Calculated properties

* strontium manganese trioxide (SrMnO3) (I4/mcm, no. 140), on the lattice of CaMnO3: RPBE largest atomic spin magnetic moment 2.383 μ_B [experimental value: unstrained SrMnO3 (Pm-3m): ordered moment 2.6 μB (for Mn, 77 K, neutron diffraction)]
* ordered Ga0.5Al0.5As0.5Sb0.5 (P3m1, no. 156): DFT (r2SCAN) cell volume per atom 26 Å^3/atom
* ordered Cd0.5Zn0.5S0.75Se0.25 (Pm, no. 6): Stillinger-Weber (force field) Voigt–Reuss–Hill shear modulus 34.44 GPa, Hill Young's modulus E_H 88.75 GPa
* Co1 Mn3 O8 Sr1 (R-3m, no. 166): PBE+U magnetic moment 0.9 μ_B/atom
* Mo1 Re1 S4 (P-6m2, no. 187): DFT-PBE electronic density of states near the Fermi level (within about 0.2 eV) 0.572 states/eV per atom
* Ti4Si3Ge (P2/m), +0.8% uniaxial strain along [001]: DFT-PBEsol cell parameter a 4.276 Å, unit-cell parameter b 3.605 Å, cell parameter along the c axis 7.601 Å, mass per unit volume 4.947 g cm⁻³, mean nearest-neighbor separation 2.607 Å, minimum first-shell distance around Ge 2.653 Å
* O6 Pt3 Sr1 (Cmmm, no. 65), on the lattice of CaPt3O6: DFT-PBEsol mean nearest-neighbor separation 2.010 Å, average nearest-neighbor distance at the 8-coordinate Sr site 2.447 Å
* Au1 Mn1 (Pm-3m, no. 221): SCAN (remark: not the ground state) magnetic moment 2.1 μ_B/atom
* c-boron nitride, at 4.5 GPa: DFT (r2SCAN) computed direct band gap 9.643 eV [experimental value: BN (hexagonal (h-BN), P63/mmc): smallest direct gap 6.45 eV (film, doped, 300 K, photocurrent excitation spectroscopy)]
* Sn1 Te4 V1 (P2/m, no. 10), on the lattice of VPtTe4: vdW-DF-cx magnetic moment 0.2 μ_B/atom
* GaAl4Sb5 (Imm2): DFT (LDA) heat of formation -0.2 eV/atom
* N4 Nb1 Ta2 Zr1 (P3m1, no. 156): DFT-PBE cell volume per atom 14 Å^3/atom